We ran PET-MAD-S 1.6 (machine-learned potential) on BaPtIn (P-6m2) and found that its bulk modulus B_0 is 52 GPa.
When Hf3TiN4 (#221) is calculated with r2SCAN, the bulk modulus B_0 is 290 GPa.
When RhNi2Cu (#65) is calculated with MACE-MPA-0 (machine-learned potential), the bulk modulus B_0 is 196 GPa.
We ran PBE on CdZnSe2 (#160) and found that its bulk modulus B_0 is 49 GPa.
We ran MACE-MPA-0 (machine-learned potential) on CoPt2Ni (#25) and found that its bulk modulus B_0 is 231 GPa.
When La2ScHf (#25) is calculated with PET-OMat-S (machine-learned potential), the bulk modulus B_0 is 41 GPa.
When ZrCd3 (Pm-3m) is calculated with r2SCAN+rVV10, the bulk modulus B_0 is 91 GPa.
We ran PET-OMat-S (machine-learned potential) on ScSe (Fm-3m) (on the lattice of YSe) and found that its bulk modulus B_0 is 39 GPa.
We ran LDA on WO3 (Pm-3m) and found that its bulk modulus B_0 is 261 GPa. In the lab, WO3 (P21/c) shows a bulk modulus of 27 GPa.
When PbSrHf2O6 (P4/mmm) is calculated with SevenNet-0 (machine-learned potential), the bulk modulus B_0 is 167 GPa.
We ran EAM (force field) on Ni2PtPd (Pmmm) and found that its bulk modulus B_0 is 197 GPa.
When InGaAlP3 (#21) is calculated with PBEsol, the bulk modulus B_0 is 79 GPa.
When tetragonal perovskite PbTiO3 is calculated with rev-vdW-DF2, the bulk modulus B_0 is 81 GPa. When it is measured, the bulk modulus is 82.4 GPa (tetragonal perovskite, Birch-Murnaghan fit, K0' assumed 4.0, X-ray diffraction compression).
We ran PET-MAD-S 1.6 (machine-learned potential) on antifluorite K2Te and found that its bulk modulus B_0 is 14 GPa.
We ran PET-OMat-S (machine-learned potential) on ZrTi2Mo2N5 (#12) and found that its bulk modulus B_0 is 263 GPa.
When Fe (#225) is calculated with PET-OMat-S (machine-learned potential), the bulk modulus B_0 is 109 GPa. Measurements on Fe (Im-3m) find a bulk modulus of 170 GPa (293 K).
When SrZrN2 (#166) is calculated with PET-OMat-S (machine-learned potential), the bulk modulus B_0 is 145 GPa.
When VSi5C6 (#156) is calculated with PET-OMat-S (machine-learned potential), the bulk modulus B_0 is 205 GPa.
We ran PET-OMat-S (machine-learned potential) on Ti2Co3Al3 (#115) and found that its bulk modulus B_0 is 144 GPa.
We ran PET-MAD-S 1.6 (machine-learned potential) on W2NbCN2 (Pm) and found that its bulk modulus B_0 is 289 GPa.
When Ti5SnN6 (#12) is calculated with PET-OMat-S (machine-learned potential), the bulk modulus B_0 is 235 GPa.
We ran PBEsol on Mg2GeSiO6 (R3) and found that its bulk modulus B_0 is 187 GPa.
We ran PBE+D3 on CsKF2 (#123) and found that its bulk modulus B_0 is 27 GPa.
When SnSiSb2 (#123) is calculated with MACE-MPA-0 (machine-learned potential), the bulk modulus B_0 is 58 GPa.
We ran PBEsol on TiVCN (#123) and found that its bulk modulus B_0 is 310 GPa.
When Mo4Nb2N3 (C2/m) is calculated with MACE-MPA-0 (machine-learned potential), the bulk modulus B_0 is 270 GPa.
When CdZnS2 (P-4m2) (on the lattice of CdZnSe2) is calculated with r2SCAN, the bulk modulus B_0 is 35 GPa.
We ran Stillinger-Weber (force field) on Hg3S2Se (P31m) and found that its bulk modulus B_0 is 62 GPa.
We ran r2SCAN on Pb4Te3Se (#160) and found that its bulk modulus B_0 is 36 GPa.
When Na2O (#225) is calculated with PBEsol, the bulk modulus B_0 is 49 GPa. Experiment gives it a bulk modulus of 55.6 GPa (synchrotron powder X-ray diffraction in a diamond anvil cell).
We ran PBEsol on fcc Ru and found that its bulk modulus B_0 is 343 GPa. As measured, Ru (P63/mmc) has a bulk modulus of 321 GPa.
We ran PBEsol on TlInTe5 (#5) and found that its bulk modulus B_0 is 19 GPa.